formula, space group, system, functional, remark, result, expt.
anti-K2NiF4-type Ca₄Sb₂O, -, -, hybrid DFT (HSE06), -, volumetric mass density 3.890 g/cm^3; average nearest-neighbor distance 2.687 Å; a 4.686 Å; c lattice constant 16.32 Å; average of the 9 shortest interatomic distances from the Sb site 3.290 Å, a = 4.677 Å
Ca₂PdAu, Fm3̄m, -, AM05, -, lowest zone-center optical phonon frequency (negative if imaginary) 55.51 cm^-1, -
BaAgSeF, P4/nmm, +3% uniaxial strain along [100], hybrid DFT (HSE06), without LO-TO splitting, maximum zone-center phonon frequency (no LO-TO splitting) 256 cm^-1, -
SrB₂Se₄, Cccm, -, DFT (r2SCAN), -, E_form -0.82 eV per atom, -
ScPb, Cmcm, -, DFT (LDA), -, lowest zone-center optical phonon frequency (negative if imaginary) 42.99 cm^-1, -
HfNi₆Al, P4/mmm, -, DFT-PBEsol, -, bulk modulus 203 GPa, -
Ca₂Li₂HfSe₅, C2/m, -, hybrid DFT (HSE06), -, E_form -1.71 eV per atom, -
NbRh3, Pm-3m, "+3% biaxial strain in the (110) plane, other dimensions held", PET-OMat-S (machine-learned potential), without LO-TO splitting, maximum zone-center phonon frequency (no LO-TO splitting) 195 cm^-1, -
RbAlPH, P6₃mc, -1.5% biaxial strain in the (0001) plane, hybrid DFT (HSE06), without LO-TO splitting, maximum zone-center phonon frequency (no LO-TO splitting) 1706 cm^-1, -
Ta₅Rh, P4/mmm, +2% biaxial strain in the (001) plane, PET-OMat-S (machine-learned potential), -, V/N 17.8 Å³/atom, -
Ca2TaN3, C2/c, -, hybrid DFT (HSE06), -, lowest zone-center optical phonon frequency (negative if imaginary) 96.55 cm^-1, -
La4AsPBr4, C2/m, -, vdW-DF-cx, -, "DOS near EF (about ±0.4 eV) 0.322 states/eV per atom; energy of mixing ΔE_mix (reference states: La₂PBr₂ and La₂AsBr₂, both in space group P3̄m1) 0.757 meV/atom", -
TiZn₃Ga₃, R3̄m, -, DFT (r2SCAN), -, electron-phonon resistivity at 300 K 16.4 μΩ-cm, -
ordered Hg₀.₅Zn₀.₅Se₀.₇₅Te₀.₂₅, R3m, -, PET-OMAD-S (machine-learned potential), -, V/N 27.0 Å³/atom, -
ordered RbCd₀.₅Zn₀.₅P, P6̄m2, -, hybrid DFT (HSE06), -, theoretical smallest valence-to-conduction band gap at the same k-point 0.819 eV; direction-averaged hole mass mh (harmonic mean) 0.209 m0, -
Ba₂ZrSnO₆, Fm3̄m, -, DFT (LDA), -, V/N 14.0 Å³/atom, -
Ta₂RhPd, P4/mmm, -, PET-OMat-S (machine-learned potential), -, V/N 16.2 Å³/atom, -
wurtzite beryllium sulfide, P6₃mc, +2% biaxial strain in the (0001) plane, DFT-PBEsol, -, V/N 14.6 Å³/atom, -
Ba2SrRuSe6, R-3, -, PBEsol+SOC, -, magnetic moment per atom 0.20 μ_B/atom, -
TiSn, P6₃/mmc, -, PBEsol+DMFT, -, largest long-lived d-shell local moment in the paramagnetic state 0.128 Bohr magnetons; maximum equal-time d-shell moment 1.601 Bohr magnetons; quasiparticle mass enhancement factor m*/mb 1.190, -
Ga₂Al₅P₄Sb₃, R3m, -, DFT (r2SCAN), -, E_form -0.42 eV per atom, -
Y₂SeH₄, R3̄m, -, DFT-PBEsol, -, C13 32.70 GPa; C33 182.3 GPa; C44 49.52 GPa; Hill-averaged Poisson ratio 0.213; polycrystalline longitudinal sound velocity 5.808 km s⁻¹; polycrystalline shear wave velocity 3.507 km s⁻¹, -
SbScO₃, R3m, -, DFT (LDA), -, theoretical band-gap energy 3.26 eV, -
NaCaLaBr₆, P3, -0.75% biaxial strain in the (11-20) plane, DFT (r2SCAN), -, lowest zone-center optical phonon frequency (negative if imaginary) 49.21 cm^-1; average high-frequency dielectric constant 3.831; zero-frequency electronic refractive index (directional average) 1.957, -
MgHfN₂, R3̄m, -, PBEsol on HSE06 bands with spin–orbit coupling, -, "300 K electron mobility averaged over x, y and z 274.3 cm² V⁻¹ s⁻¹; μe,ab (300 K) 281.5 cm² V⁻¹ s⁻¹; μe along c at 300 K 259.9 cm² V⁻¹ s⁻¹; electron mobility along the stress direction at 300 K 259.9 cm² V⁻¹ s⁻¹; average electron mobility perpendicular to the stress at 300 K 281.5 cm² V⁻¹ s⁻¹; p-type carrier mobility at 300 K (orientational average) 103.2 cm² V⁻¹ s⁻¹", -
Al4N3P, Cm, -, PET-OMAD-S (machine-learned potential), -, bulk modulus 149 GPa, -
niobium tetrafluoride, I4/mmm, -2% uniaxial strain along [100], rVV10, -, V/N 13.2 Å³/atom, -
A15 V3Sn, Pm-3n, -1.5% uniaxial strain along [110], DFT-PBEsol, -, lowest zone-center optical phonon frequency (negative if imaginary) 87.28 cm^-1, -
Sr₂TeI₂, P3̄m1, +2% biaxial strain in the (0001) plane, rVV10, -, lowest zone-center optical phonon frequency (negative if imaginary) 45.43 cm^-1, -
Ba5SeS3Te, Cm, -, hybrid DFT (HSE06), -, theoretical band-gap energy 2.73 eV, -
Pt₅Ag, Cmmm, on the lattice of Pt5Cu, DFT-PBEsol, without LO-TO splitting, maximum zone-center phonon frequency (no LO-TO splitting) 227 cm^-1, -
ZrSSe, P-3m1, on the lattice of PtSSe, rVV10, -, DOS near EF (about ±0.2 eV) 0.148 states/eV per atom, -